PbAgAsS4 [I-4] by HSE06 hybrid DFT (remark: doubtful: two programs disagree under PBEsol) → atomic volume 30 Å³/atom
AlB₄Sb₅ [Imm2, orthorhombic] by MACE-MPA-0 (machine-learned potential) → atomic volume 20 Å³/atom
CrCdO₆I [P3̄1c, trigonal], magnetic ordering: ferromagnetic by GGA-PBEsol → atomic volume 12 Å³/atom
HfTiCu [P4/nmm, tetragonal], -1.5% isotropic strain within the (110) plane by GGA-PBEsol → atomic volume 16 Å³/atom
CdGePAs [I2₁2₁2₁, orthorhombic] by r2SCAN meta-GGA → atomic volume 24 Å³/atom
InGa₂Al₂P₅ [Imm2, orthorhombic] by GFN1-xTB (tight binding) → atomic volume 23 Å³/atom
PbS [Amm2, orthorhombic] by rev-vdW-DF2 → atomic volume 29 Å³/atom; vs experimental value: PbS (Fm-3m): volume = 25.98 Å³/atom (200 K, diffraction)
rhombohedral graphite (C) by vdW-DF-cx → atomic volume 9 Å³/atom; vs experimental value: volume = 8.74 Å³/atom (diffraction)
CaZn₂O₃ [P3m1, trigonal], under an applied pressure of 12 GPa by PET-OMat-S (machine-learned potential) → atomic volume 13 Å³/atom
Pb₄SSeTe₂ [P4/mmm, tetragonal] by GGA-PBEsol → atomic volume 30 Å³/atom
MoZr₂TiN₂ [Amm2, orthorhombic] by r2SCAN meta-GGA → atomic volume 14 Å³/atom
InAlPSb [R3m, rhombohedral] by OFR2 → atomic volume 27 Å³/atom
W₂S₃Se [R3m, rhombohedral], R3m ordered phase, 15% dissimilar pairs by r2SCAN+D3(BJ) → atomic volume 19 Å³/atom
RuFeCoGa [F4̄3m, cubic] by r2SCAN meta-GGA → atomic volume 12 Å³/atom
WS₃ [Pm3̄m, cubic] by PET-OMat-S (machine-learned potential) → atomic volume 26 Å³/atom
C₄Cl₄S₃ [P1̄, triclinic] by rVV10 → atomic volume 20 Å³/atom; vs experimental value: volume = 21.18 Å³/atom (180 K, diffraction)
V2Au3Zn [P4/mmm] by GGA-PBEsol → atomic volume 15 Å³/atom
InGa₃P₄ [P3m1, trigonal] by GGA-PBEsol → atomic volume 21 Å³/atom
SrCaY4O8 [Amm2], -2.4% biaxial strain in the (001) plane by r2SCAN meta-GGA → atomic volume 14 Å³/atom
NbV4Rh [F-43m] by r2SCAN meta-GGA → atomic volume 14 Å³/atom
MgTiCl₆ [R3̄, rhombohedral] by GGA-PBEsol → atomic volume 22 Å³/atom
Sr₂PtNiO₆ [R3̄, rhombohedral] by GGA-PBEsol → atomic volume 12 Å³/atom
BaIrIn₂ [Cmcm, orthorhombic], -0.5% isotropic strain within the (001) plane by GGA-PBEsol → atomic volume 25 Å³/atom; vs experimental value: unstrained BaIrIn2 (Cmcm): volume = 25.71 Å³/atom (diffraction)
TiNb₁₁ [Immm, orthorhombic] by r2SCAN meta-GGA → atomic volume 18 Å³/atom
Au₄Ni₂Li₃ [C2/m, monoclinic] by GGA-PBEsol → atomic volume 14 Å³/atom
Ni₉AuPb₂ [P4/mmm, tetragonal] by GGA-PBEsol → atomic volume 13 Å³/atom
Pd₁₀CdGaAs₂ [Pmmm, orthorhombic], -1% isotropic strain within the (100) plane by PET-OMAD-S (machine-learned potential) → atomic volume 15 Å³/atom
Ag₂CaSiSSe₃ [Cm, monoclinic] by GGA-PBEsol → atomic volume 24 Å³/atom
cubic Mg₂Ge, +2% isotropic strain within the (111) plane by SevenNet-l3i5+D3(BJ) (machine-learned potential) → atomic volume 22 Å³/atom
L10-ordered MnGa, +1% [110] uniaxial strain by PET-OMat-S (machine-learned potential) (remark: not the ground state; doubtful: it relaxed to a cell whose proportions differ from the given one's by over 8%) → atomic volume 14 Å³/atom
Al₂Cu [I4₁/amd, tetragonal] by GGA-PBEsol → atomic volume 15 Å³/atom; vs experimental value: Al2Cu (I4/mcm): volume = 14.96 Å³/atom (diffraction)
hexagonal close-packed Ar by r2SCAN+D3(BJ) (remark: doubtful: two programs disagree under rVV10) → atomic volume 37 Å³/atom